Task: estimate the HSE06 result for BiGaF6 [R-3] (-0.5% biaxial strain in the (11-20) plane).
Answer: average volume per atom 16 Å^3/atom

Q: What does r2SCAN+SOC give for Br6Ca2InK [No. 146]?
A: The average volume per atom is 35 Å^3/atom.

Q: What does WC give for Al2B6Ga [No. 166]?
A: The average volume per atom is 9 Å^3/atom.

Q: What does MACE-MPA-0 (machine-learned potential) give for ZrCuIn2 [P4/mmm]?
A: The average volume per atom is 20 Å^3/atom.

Task: estimate the PBEsol result for AlAsGa4P4 [No. 44] (-1.6% biaxial strain in the (010) plane).
Answer: average volume per atom 20 Å^3/atom

Q: What does r2SCAN give for orthorhombic perovskite InO3Y?
A: The average volume per atom is 13 Å^3/atom.
As measured, InO3Y (P63cm) has a volume of 13.86 Å³/atom (diffraction).

Q: What does MACE-MPA-0 (machine-learned potential) give for AlIn3Se4 [No. 221]?
A: The average volume per atom is 25 Å^3/atom.

Task: estimate the PBEsol result for BeCd5Te6 [No. 146].
Answer: average volume per atom 32 Å^3/atom

Q: What does PET-OMat-S (machine-learned potential) give for 4H-CSi (-3.6% biaxial strain in the (0001) plane)?
A: The average volume per atom is 10 Å^3/atom.
Measurements on unstrained CSi (R3m) find a volume of 10.36 Å³/atom (diffraction).

Task: estimate the r2SCAN+SOC result for LaRu2SiAs [I4mm] (at 2 GPa).
Answer: average volume per atom 18 Å^3/atom

Q: What does PET-OMat-S (machine-learned potential) give for PdPtSe2 [No. 47]?
A: The average volume per atom is 22 Å^3/atom.

Q: What does rVV10 give for In2Te5 [No. 12] (+1.5% uniaxial strain along [010])?
A: The average volume per atom is 36 Å^3/atom.
Experiment gives unstrained In2Te5 (C2/c) a volume of 35.19 Å³/atom (diffraction).

Task: estimate the PBEsol result for As2SeTeTi2 [No. 44] (remark: doubtful: it relaxed to a cell whose proportions differ from the given one's by over 8%).
Answer: average volume per atom 18 Å^3/atom

Q: What does PET-OMat-S (machine-learned potential) give for AuBiCa2 [No. 225] (-0.75% biaxial strain in the (001) plane)?
A: The average volume per atom is 28 Å^3/atom.

Q: What does PET-MAD-S 1.6 (machine-learned potential) give for CaSnTe2 [No. 123]?
A: The average volume per atom is 32 Å^3/atom.

Task: estimate the optB88-vdW result for Sn2SiS2Se4 [P3m1].
Answer: average volume per atom 24 Å^3/atom

Q: What does PBEsol give for CSi3 [No. 10]?
A: The average volume per atom is 14 Å^3/atom.

Task: estimate the SOGGA11 result for AlGaIn4N6 [No. 6].
Answer: average volume per atom 14 Å^3/atom

Q: What does r2SCAN+D3(BJ)-ATM give for Cs2SbOF5 [I4mm]?
A: The average volume per atom is 21 Å^3/atom.

Task: estimate the PET-MAD-S 1.6 (machine-learned potential) result for Hg3S2Te2Zn [No. 160].
Answer: average volume per atom 29 Å^3/atom

Q: What does PBEsol give for HgMn3Te4 [No. 1] (+3% uniaxial strain along [010])?
A: The average volume per atom is 30 Å^3/atom.

Task: estimate the r2SCAN result for Mg3NBi [Pm-3m] (at 15 GPa).
Answer: average volume per atom 15 Å^3/atom

Q: What does HSE06 give for CSnYZr [No. 187]?
A: The average volume per atom is 20 Å^3/atom.

Q: What does HSE06 give for CdLaPd2 [No. 166]?
A: The average volume per atom is 22 Å^3/atom.

Q: What does PBEsol give for Al2IrPt2 [No. 164] (at 20 GPa)?
A: The average volume per atom is 14 Å^3/atom.

Q: What does LDA give for SnGeO2 [P4mm]?
A: The average volume per atom is 15 Å^3/atom.

Q: What does r2SCAN give for Co5Ge4NiPd2 [No. 42] (remark: doubtful)?
A: The average volume per atom is 13 Å^3/atom.

Q: What does PBEsol give for TaNbW2C2 [Pm]?
A: The average volume per atom is 13 Å^3/atom.

Q: What does PET-MAD-S 1.6 (machine-learned potential) give for Cd2Mg2STe3 [No. 156]?
A: The average volume per atom is 32 Å^3/atom.

Task: estimate the r2SCAN+rVV10 result for HfPt2Se4Te2 [P-3m1].
Answer: average volume per atom 24 Å^3/atom

Task: estimate the HSE06 result for Ga4P3Sb [No. 121].
Answer: average volume per atom 22 Å^3/atom

Task: estimate the LDA result for NTaTi3 [No. 221].
Answer: average volume per atom 14 Å^3/atom